First-principles data

Within DFT-PBE, VO2 [Fm-3m] is found to have an average volume per atom of 9.0 Å³ per atom. Experiment gives VO2 (P21/c) a volume of 9.84 Å³/atom (diffraction). SrRuO3 [C2/m] (-1% biaxial strain in the (100) plane) was studied in DFT-PBE, where its average volume per atom equals 13.1 Å³ per atom. In the lab, unstrained SrRuO3 (Pnma) shows a volume of 12.08 Å³/atom (diffraction). Cd2HgSe3 [I-4m2, #119] was studied in revPBE, where its average volume per atom equals 31.1 Å³ per atom. Within DFT-PBE, In3Pd5 [Pbam, #55] (+0.5% isotropic strain within the (010) plane) is found to have an average volume per atom of 17.4 Å³ per atom. In experiments on unstrained In3Pd5 (Pbam), the volume is 16.35 Å³/atom (diffraction). Within PBE+D3(BJ), Bi2Sb2S3Se3 [R3m] (at 2 GPa) is found to have an average volume per atom of 24.7 Å³ per atom. Hf3SnO8 [P-4m2] was studied in DFT-r2SCAN, where its average volume per atom equals 11.1 Å³ per atom. Within MACE-MPA-0 (machine-learned potential), CdMn4S5 [R-3m] is found to have an average volume per atom of 17.9 Å³ per atom. Within PET-OMat-S (machine-learned potential), Li7Pb2 [Cmmm, #65] is found to have an average volume per atom of 18.6 Å³ per atom. In experiments on Li7Pb2 (P-3m1), the volume is 18.66 Å³/atom (diffraction). Within SevenNet-0 (machine-learned potential), AgInO6Sn2 [I-42m, #121] is found to have an average volume per atom of 12.9 Å³ per atom. Within rev-vdW-DF2, SnGe3Se4 [Pm] (+1.5% uniaxial strain along [010]) is found to have an average volume per atom of 24.6 Å³ per atom. Within MACE-MPA-0 (machine-learned potential), NbO6Sr2Ti [I4/m, #87] (uniaxial strain ε = +1% along [100]) is found to have an average volume per atom of 13.0 Å³ per atom. Within DFT-r2SCAN, RhRu2 [Cmcm, #63] is found to have an average volume per atom of 13.6 Å³ per atom.